DFT results

We ran r2SCAN on titanium at the niobium position (Ti_Nb) in NbN (niobium nitride) (I41md, no. 109) (1 in 18) and found that its length of lattice vector a is 2.895 Å, its c is 10.30 Å, its mean dopant-site bond length (CN = 6) is 2.218 Å and its relative change in mean atomic volume is -0.662 %.
When ordered Sn0.5Ge0.5O2 (Cmmm, no. 65) is calculated with LDA, the length of lattice vector a is 6.387 Å, the b-axis lattice constant is 6.493 Å, the c is 3.034 Å, the density is 6.740 g/cm3, the average nearest-neighbor distance is 1.910 Å and the average distance between Ge and its 6 nearest neighbours is 1.906 Å.
We ran PBE on gallium at the scandium position (Ga_Sc) in rock-salt scandium nitride (1 in 16) and found that its length of lattice vector a is 4.507 Å, its mean dopant-site bond length (CN = 6) is 2.246 Å and its relative change in mean atomic volume is -0.722 %.
When chlorine at the selenium position (Cl_Se) (next to 3 Sc) in Pb2Sc2Se5 (P-3m1, no. 164) (1 in 20) is calculated with rev-vdW-DF2, the length of lattice vector a is 4.002 Å, the c is 17.04 Å, the mean dopant-site bond length (CN = 3) is 2.671 Å and the relative change in mean atomic volume is -0.700 %.
We ran PBEsol on ordered NiSi0.5Ge0.5 (Pmc21, no. 26) and found that its length of lattice vector a is 3.368 Å, its b-axis lattice constant is 5.661 Å, its c is 5.235 Å, its density is 7.257 g/cm3, its average nearest-neighbor distance is 2.293 Å and its separation of the closest pair of atoms is 2.269 Å.
We ran r²SCAN+D3(BJ) on β-BiI (C2/m) and found that its length of lattice vector a is 14.92 Å, its b-axis lattice constant is 4.368 Å and its c is 10.69 Å. Experiment gives it a = 14.386, b = 4.43, c = 10.493 Å (on the paper's own axes).
We ran PBE+D3(BJ) on phosphorus at the selenium position (P_Se) (next to 3 Nb) in NbWS2Se2 (P3m1, no. 156) (1 in 8) and found that its length of lattice vector a is 3.281 Å, its c is 12.26 Å, its mean dopant-site bond length (CN = 3) is 2.456 Å and its relative change in mean atomic volume is -0.924 %.
We ran r²SCAN+rVV10 on PbBr2 (lead bromide) (Cmce, no. 64) and found that its length of lattice vector a is 4.458 Å, its b-axis lattice constant is 7.526 Å, its c is 12.89 Å, its density is 5.637 g/cm3, its average nearest-neighbor distance is 3.038 Å and its average spacing between adjacent layers is 6.444 Å. In the lab, PbBr2 (Pnma) shows a density of 6.66 g/cm³.
When MgZn5O6 (P31m) is calculated with PBEsol, the length of lattice vector a is 5.609 Å, the c is 5.202 Å, the density is 5.240 g/cm3, the average nearest-neighbor distance is 1.970 Å and the separation of the closest pair of atoms is 1.966 Å.
When Zn substituting for Ag (site 2 of 2) in Ag3In (Cmmm) (under +0.5% of biaxial strain in the (110) plane, 1 in 24) is calculated with PBEsol, the length of lattice vector a is 5.814 Å, the b-axis lattice constant is 5.881 Å, the c is 4.159 Å, the mean dopant-site bond length (CN = 12) is 2.909 Å and the relative change in mean atomic volume is -0.157 %.
We ran PBE on bismuth at the tin position (Bi_Sn) (next to 3 S and 3 Se) in a sheet of Sn3S2Se4 (1 in 9) and found that its length of lattice vector a is 3.841 Å, its b-axis lattice constant is 19.91 Å, its thickness between the outermost atoms is 3.308 Å, its mean dopant-site bond length (CN = 6) is 2.814 Å and its relative change in area per atom is 1.140 %.
When Si substituting for As (4-fold site) in FeNiAs4 (R-3m) (1 in 16) is calculated with PBEsol, the length of lattice vector a is 4.079 Å, the c is 19.28 Å, the mean dopant-site bond length (CN = 4) is 2.412 Å and the relative change in mean atomic volume is -1.191 %.
We ran PBE on fcc palladium and found that its length of lattice vector a is 3.943 Å. In experiments on it, a = 3.89 Å (fcc, 298 K).
We ran r2SCAN on bismuth at the tin position (Bi_Sn) (next to 2 S and 4 Se) in a sheet of Sn2GeSSe5 (1 in 6) and found that its length of lattice vector a is 3.758 Å, its b-axis lattice constant is 19.52 Å, its thickness between the outermost atoms is 3.310 Å, its mean dopant-site bond length (CN = 6) is 2.798 Å and its relative change in area per atom is 1.134 %.
When SrLaBi (I4/mmm) is calculated with PBE, the length of lattice vector a is 4.894 Å, the c is 18.52 Å, the density is 6.523 g/cm3, the average nearest-neighbor distance is 3.479 Å and the separation of the closest pair of atoms is 3.461 Å.
When InBN2 (P3m1, no. 156) is calculated with PBEsol, the length of lattice vector a is 3.040 Å, the c is 5.189 Å, the density is 6.143 g/cm3, the average nearest-neighbor distance is 1.702 Å and the average distance between In and its 4 nearest neighbours is 2.077 Å.
When gold at the nickel position (Au_Ni) in CoNiAl2 (P4/mmm, no. 123) (25% Au) is calculated with PBE, the length of lattice vector a is 2.924 Å, the c is 5.817 Å, the mean dopant-site bond length (CN = 8) is 2.643 Å and the relative change in mean atomic volume is 4.523 %.
When L12 Ni3Fe (Pm-3m, no. 221) is calculated with PBEsol, the length of lattice vector a is 3.487 Å. When Ni3Fe (Pm-3m) is measured, a = 3.54 Å (L1_2).
We ran PBE on sulfur at the nitrogen position (S_N) (site 2 of 4) in ordered Mo0.5W0.5N (P3m1, no. 156) (1 in 16) and found that its length of lattice vector a is 2.886 Å, its c is 11.61 Å, its mean dopant-site bond length (CN = 6) is 2.321 Å and its relative change in mean atomic volume is 2.835 %.
When ordered Nb0.5Ta0.5Mo (I4/mmm, no. 139) (under -3% of biaxial strain in the (001) plane) is calculated with PBEsol, the length of lattice vector a is 4.379 Å and the c is 6.556 Å.
When Hf2Zr2TiN5 (R3m, no. 160) is calculated with r2SCAN, the length of lattice vector a is 3.183 Å and the c is 38.95 Å.
When V5B2Si (I4/mcm, no. 140) is calculated with PBEsol, the length of lattice vector a is 5.740 Å, the c is 10.68 Å, the density is 5.745 g/cm3, the average nearest-neighbor distance is 2.172 Å and the average distance between Si and its 10 nearest neighbours is 2.494 Å. As measured, it has a = 5.81, c = 10.79 Å (diffraction).
We ran PBEsol on tin at the aluminum position (Sn_Al) in fluorite-type platinum dialuminide (Fm-3m, no. 225) (1 in 16) and found that its length of lattice vector a is 5.930 Å, its mean dopant-site bond length (CN = 4) is 2.632 Å and its relative change in mean atomic volume is 1.772 %.
We ran PBE on Cd4ZnTe5 (Imm2) and found that its length of lattice vector a is 4.596 Å, its b-axis lattice constant is 23.03 Å, its c is 6.512 Å, its density is 5.556 g/cm3, its average nearest-neighbor distance is 2.782 Å and its separation of the closest pair of atoms is 2.677 Å.